Simulation summary

Compound & Symmetry & System & experiment & Functional & Remark & Calculated minimum vertical band gap [eV] \\
\hline
Sc$_{2}$InN$_{3}$ & Immm & (010) surface, 4.6 Å slab & - & HSE06 & - & 2.769 \\
As$_{2}$S$_{3}$ & P-1 & ultrathin sheet, 2-layer slab & bulk As2S3 (phase not stated): smallest direct gap 2.8 eV (single crystal, absorption) & PBE+D2 & - & 2.015 \\
KBiS$_{2}$ & R-3m & (11-20) surface, 6.1 Å slab & bulk KBiS2 (alloy, Fm-3m): band gap 1.23 eV (diffuse reflectance) & RPBE & - & 0.820 \\
corundum-type In$_{2}$S$_{3}$ & - & - & In2S3 (β, tetragonal, spinel type, I41/amd): smallest direct gap 2.03 eV & PW91 & - & 0.492 \\
In$_{3}$P$_{2}$Sb & I-4m2 & (100) surface, 8.8 Å slab & - & PBE & - & 0.618 \\
tetragonal scheelite BiVO$_{4}$ & I4$_{1}$/a & (001) surface, 5.8 Å slab & - & PBEsol & - & 2.671 \\
SnGeSi & C2/m & (001) surface, 10.6 Å slab, dangling bonds saturated with H & - & HSE06 & - & 1.596 \\
orthorhombic perovskite YScO$_{3}$ & - & (100) surface, 5.7 Å slab & - & PBE & - & 3.119 \\
MoSeTe & P-3m1 & sheet, 2 layers & - & PBE+D3(BJ) & - & 1.372 \\
Li$_{4}$PH & I4$_{1}$/a & (001) surface, 12.1 Å slab & - & WC & - & 1.499 \\
rock-salt ScN & Fm-3m & (110) surface, 12.8 Å slab & bulk ScN (rock-salt, Fm-3m): smallest direct gap 2.1 eV & PBE & - & 0.686 \\
Cd$_{4}$S$_{3}$Se & P3m1 & (11-20) surface, 8.5 Å slab & - & PBE & - & 1.754 \\
SrGeMoO$_{6}$ & P312 & - & - & HSE06@PBE & - & 3.768 \\
InGaSSe & R3m & ultrathin sheet, 4-layer slab & - & PBE+D3(BJ) & - & 0.482 \\
Cu$_{4}$OSe & P-43m & (110) surface, 9.9 Å slab & - & HSE06 & - & 0.710 \\
Sr$_{2}$InPO$_{6}$ & Fm-3m & (110) surface, 10.9 Å slab & - & HSE06@PBE & - & 1.823 \\
zinc-blende GaSb & F-43m & (110) surface, 8.8 Å film & bulk GaSb (zincblende, F-43m): band gap 0.81 eV (4 K) & PBE & - & 0.833 \\
Sn3S4Se2 & Cm & sheet, 1 layer & - & PBE+D3(BJ) & - & 1.025 \\
tetragonal PtS & - & (101) surface, 9.2 Å slab & bulk PtS (P42/mmc): band gap 1.4 eV (powder, diffuse reflectance) & PBE0@PBE & - & 2.079 \\
PbSiGe$_{2}$ & P3m1 & (11-20) surface, 8.3 Å slab & - & PBEsol & doubtful: the gap is so narrow that the bands may be crossed or inverted & 0.376 \\
CdZnSSe & P3m1 & - & Cd0.5Zn0.5S0.5Se0.5 (wurtzite, P63mc): band gap 2.43 eV (film, 300 K, optical transmission) & PBE0@PBE & - & 2.714 \\
CsYHgSe$_{3}$ & Cmcm & (110) surface, 8.1 Å slab & bulk CsYHgSe3 (Cmcm): band gap 2.54 eV (single crystal, (001) face, single-crystal optical absorption) & PBEsol & - & 2.265 \\
9R-ZnS & - & - & ZnS (cubic, F-43m): band gap 3.68 eV (298 K) & RPBE+U & - & 2.710 \\
GaSBr & Pmmn & ultrathin sheet, 1 monolayer & - & MS2 & - & 1.913 \\
InGaSe$_{2}$ & P3m1 & ultrathin sheet, 4-layer slab & - & optB86b-vdW & - & 0.610 \\
MgZrN$_{2}$ & R-3m & (10-10) surface, 3.7 Å slab & - & PBE & - & 0.660 \\
Al$_{4}$GeO$_{8}$ & C2/m & (001) surface, 7.6 Å slab & - & vdW-DF-cx & - & 1.732 \\
beta-GaS & P6$_{3}$/mmc & ultrathin sheet, 1 monolayer & bulk GaS (hexagonal, P63/mmc): smallest direct gap 3.05 eV & GLLB-SC & - & 4.331 \\
Ca$_{4}$PSbO & I4mm & - & - & HSEsol & - & 2.034 \\
YSc$_{4}$N$_{5}$ & C2/m & (100) surface, 9.3 Å slab & - & PBE & - & 0.669 \\
MgSiO$_{3}$ & C2/m & (100) surface, 5.2 Å slab & bulk MgSiO3 (enstatite, Pbca): band gap 8.8 eV (300 K, normal-incidence specular reflectance) & WC & - & 2.870 \\
GaP & - & (110) film, about 8 Å thick & - & PBEsol & - & 1.712 \\